DFT results

Compound	Space group	System	Method	Remark	Result	experiment
Ba2MnSi2O7	P-421m	-	DFT-HSE06	-	E_form -2.94 eV per atom	-
Ga12Al4P15N	R3m	-	r2SCANh	-	calculated E_g 2.00 eV	-
Ca₃Mg₂Fe(CO₃)₆	P1̄	-	r2SCAN+U	-	E_form -2.30 eV per atom	-
Sr₂₃Hf₄OsO₃₂	Cmmm	-	DFT-r2SCAN	-	bulk elastic modulus 95 GPa	-
Ba₂CoO₄	Pnma	-	DFT-r2SCAN	-	maximum magnetic moment on an individual atom 2.90 Bohr magnetons; magnetisation μ_0M 0.00 T; energy by which FM order is favored over the best competing order -19 meV per magnetic atom	Ba2CoO4 (monoclinic, P21/c): ordered moment 2.69 μB (single crystal, for Co, 5 K, single-crystal neutron diffraction)
GdInBr₆	C2	(112̄)-oriented surface	r2SCAN+rVV10	-	surface energy 0.22 J/m2	-
TiFeB₃	Cmcm	-	DFT-r2SCAN	-	density 5.40 g/cm3; energy relative to competing phases 44 meV per atom; cohesive energy E_c 6.32 eV per atom; Fermi-level density of states 0.27 per eV per atom	-
Ba₇Zn₈Hf(CO₃)₈F₁₆	P1	-	DFT-r2SCAN	-	calculated E_g 2.60 eV	-
Sr15Co8SnNb8O48	C2	(001) surface, no spin	r2SCAN+U	-	surface energy 1.36 J/m2	-
orthorhombic La₂CoO₄	Cmce	-	DFT-HSE06	-	E_form -2.91 eV per atom	-
EuRh3B	Pm-3m	-	r2SCAN+rVV10	-	elongation ratio of the Wulff shape 1; flatness of the equilibrium crystal shape 1; surface area fraction of the dominant form on the equilibrium crystal shape 27 %; Wulff-shape surface energy Σγ_hkl A_hkl/ΣA_hkl 2.213 J/m2; formation energy ΔE_f for a 5 nm crystallite -0.285 eV per atom; equilibrium crystal shape (ECS) sphericity Ψ 0.98	-
HfRhSn	P-62m	(11-21) surface	DFT-r2SCAN	-	surface energy 1.32 J/m2	-
Cu₂HgSnTeSe₃	Cm	-	a search for surface states (r2SCAN+rVV10, from the crystal's gap and with no slab)	with no slab calculated	calculated surface electronic gap from a semilocal exchange-correlation functional 0.00 eV	-
Ti₂Ni₂Ga	P4₂/mnm	(112)-oriented surface, without spin polarization	DFT-r2SCAN	-	surface energy 2.10 J/m2	-
NaAl(CO₃)F₂	Imma	-	DFT-r2SCAN	-	density 2.47 g/cm3; energy relative to competing phases 113 meV per atom; cohesive energy E_c 5.37 eV per atom	-
LaMgSn₂	I4̄2m	compare: mixture	LDA against the same mixture relaxed again	-	energy above the competing phase assemblage in the local-density approximation -17 meV per atom	-
YZrSb	I4/mmm	-	DFT-r2SCAN	-	surface energy for the energetically favored orientation and termination 0.71 J/m2; Φ (lowest-energy face, lowest-energy termination) 3.99 eV	-
Ga₃AsTeSe₂	Cm	-	DFT-r2SCAN	-	ion-clamped dielectric constant (r²SCAN) 8.96	-
andalusite (Al₂SiO₅)	-	-	DFT-HSE06	-	calculated minimum direct band gap 6.83 eV	band gap 9.2 eV (andalusite, 300 K, normal-incidence specular reflectance)
SrGa₂Se₄ (strontium selenogallate)	Cccm	-	r2SCAN+rVV10	-	E_form -1.23 eV per atom	-
PbSe₂ (lead diselenide)	I4/mcm	-	HSE06 with spin-orbit coupling	-	reciprocal-space spacing of the Weyl points (WPs) closest to the Fermi level with the HSE06 hybrid functional 0.00 Å⁻¹; log10 of the conduction electron concentration in cm⁻³ at 300 K (HSE06) 18.4	-
ordered Hg₀.₂₅Cd₀.₇₅S	P4̄3m	-	derived from a search for surface states (r2SCAN+rVV10)	may differ on a face or cut of like energy	surface-to-bulk band gap ratio (semilocal DFT) 100 %	-
Mn₃Al₂Si₃O₁₂	Ia3̄d	-	r2SCAN+U, with HSE06's ε∞	-	frequency of the highest optical mode at the Γ point (LO–TO splitting included) 1030 1/cm	-
Nb3Rh7	Cmmm	-	r2SCAN+rVV10	-	atomic volume 14.6 Å³/atom	-